Simulation summary

1. orthorhombic Au5PtRuFe (Pmm2): SOGGA average volume per atom 15.5 Å3/atom
2. FrAgSnCl2F4 (C2), -0.8% biaxial strain in the (001) plane: PBEsol average volume per atom 25.1 Å3/atom
3. Co3Pt2Al3 (R-3m): PBEsol average volume per atom 13.0 Å3/atom
4. monoclinic Ca5S4Se (C2/m): SevenNet-l3i5 (machine-learned potential) average volume per atom 24.0 Å3/atom
5. cubic AgPt4Y (F-43m): r2SCAN average volume per atom 17.8 Å3/atom
6. monoclinic C2H4Sb4 (P2_1/c), (010)-plane biaxial strain: +1%: r2SCAN+D3(BJ) average volume per atom 18.1 Å3/atom
7. SrMg2P2O8 (R-3): HSE06 average volume per atom 11.4 Å3/atom
8. orthorhombic Al4Cu2WNb (C222), C222-type ordering: r2SCAN average volume per atom 14.6 Å3/atom
9. monoclinic ZnNaCsS2 (C2/c), uniaxial strain ∥ [100]: +3%: HSE06 average volume per atom 26.9 Å3/atom
10. cubic SeF6 (Im-3m), at p = 6 GPa: rev-vdW-DF2 average volume per atom 13.0 Å3/atom
11. CoGaAl2 (Cmcm): HSE03 average volume per atom 13.9 Å3/atom
12. CdH12TeO9 (R3): HSE06 average volume per atom 9.8 Å3/atom
13. MgZnO2 (P3m1): PBEsol average volume per atom 11.9 Å3/atom
14. Co8Ga (I4/mmm): MACE-MPA-0 (machine-learned potential) average volume per atom 11.3 Å3/atom
15. orthorhombic Sn2C3Si3 (Amm2): AM05 average volume per atom 15.1 Å3/atom
16. tetragonal PdCo4Mn3 (P-4m2): PET-OMat-S (machine-learned potential) average volume per atom 11.9 Å3/atom
17. tetragonal Cu8Ge (I4/mmm), (001)-plane biaxial strain: +1%: r2SCAN average volume per atom 11.9 Å3/atom
18. orthorhombic W3Ti2Ta3 (Immm), uniaxial strain ∥ [001]: -0.8%: HISS average volume per atom 16.8 Å3/atom
19. tetragonal Ga3Co2Mn (P4/mmm): HSE06 (remark: doubtful) average volume per atom 13.3 Å3/atom
20. MnHgCl2 (C2/m): PBEsol average volume per atom 25.5 Å3/atom
21. Pu2O3 (P-3m1), +2.4% uniaxial strain along [11-20]: PBEsol average volume per atom 14.1 Å3/atom [measured: unstrained Pu2O3 (P-3m1): volume 15.21 Å³/atom (diffraction)]
22. monoclinic ZnInI3 (C2/m): r2SCAN+rVV10 average volume per atom 38.1 Å3/atom
23. tetragonal AgLuP2 (P4/nmm): HSE06 average volume per atom 18.0 Å3/atom
24. TaNbSn4 (I422), +1.5% biaxial strain in the (110) plane: r2SCAN average volume per atom 22.8 Å3/atom
25. orthorhombic TiZr3Se8 (Imm2): r2SCAN average volume per atom 25.8 Å3/atom
26. FeRuGa (Amm2): PBEsol average volume per atom 12.5 Å3/atom
27. monoclinic Ba2ZnAsBi (P2_1/m): r2SCAN average volume per atom 36.3 Å3/atom
28. tetragonal Sr2OSe (P4/nmm): r2SCAN average volume per atom 24.9 Å3/atom
29. monoclinic Bi6Sn3Te11Se (Cm): rev-vdW-DF2 average volume per atom 33.6 Å3/atom
30. orthorhombic MoLuN3 (Ama2): LDA average volume per atom 13.4 Å3/atom
31. orthorhombic Hf3Pb2CaO9 (Cmmm), at p = 4.5 GPa: PBEsol average volume per atom 13.4 Å3/atom
32. CdMoN2 (P63mc), -1% uniaxial strain along [0001]: PBEsol average volume per atom 11.7 Å3/atom